formula	symmetry	case	experimental value	theory	cell volume per atom [A^3/atom]
O2Zr	No. 137	-	volume = 11.16 Å³/atom (diffraction)	PBE	11.6
cubic spinel CdIn2O4	-	-	volume = 13.75 Å³/atom (diffraction)	LDA	13.7
Ba2O6PbTi	No. 38	-	-	MACE-MPA-0 (machine-learned potential)	15.3
Hf2ScZr	No. 25	-	-	PET-OMat-S (machine-learned potential)	22.9
Cu4Ni	No. 12	biaxially strained by +3% in the (001) plane	-	PET-OMAD-S (machine-learned potential)	11.3
KLaSn2S6	P4/mmm	-	-	PET-OMat-S (machine-learned potential)	25.5
HfO8Ta2Zr	No. 21	-	-	PBE	13.8
ErNbO2	No. 166	-	-	MACE-MPA-0 (machine-learned potential)	12.3